Computed values

monoclinic Al3Sn2F17 in C2/c / r2SCAN (remark: the crystal is unstable) / F2 release energy: 4.49 eV per molecule
monoclinic Ca3LaMnBi5 in P2_1/m / r2SCAN / site magnetic moment (max.): 4.24 Bohr magnetons / saturation magnetization: 0.00 T / energy of the lowest non-ferromagnetic order relative to the ferromagnetic state: -36 meV per magnetic atom
monoclinic YNbO3 in P2_1 / r2SCAN / volumetric mass density: 6.04 g/cm^3 / energy above the convex hull of competing phases: -36 meV per atom / cohesive energy of the solid: 7.13 eV per atom
tetragonal V3Rh2 in I4/mmm / r2SCAN / shear modulus G: 61 GPa / Young's modulus: 166 GPa
orthorhombic Sc2InN2 in Immm / r2SCAN / mean atomic volume: 16.5 A^3/atom
tetragonal V11Mn8Al5 in P4/nmm / r2SCAN / shear modulus G: 78 GPa / Young's modulus: 188 GPa
trigonal MnScInAlO6 in P3m1 / r2SCAN / energy gain of the lowest magnetic state found (collinear or noncollinear) over the trial's own order: 12.8 meV per magnetic atom / energy gain of noncollinear order at fixed geometry: 13.4 meV per magnetic atom / spin-spin angle θij of the nearest noncollinear pair: 120 deg / noncollinear stabilization energy relative to the most stable collinear configuration: 12.8 meV per magnetic atom / energy gain of noncoplanar order over the lowest coplanar or collinear state: 0.0 meV per magnetic atom / magnetization allowing for noncollinear spins: 0.00 T
fluorite-type titanium dihydride / r2SCAN / mean atomic volume: 7.1 A^3/atom; vs measured: volume 7.42 Å³/atom (diffraction)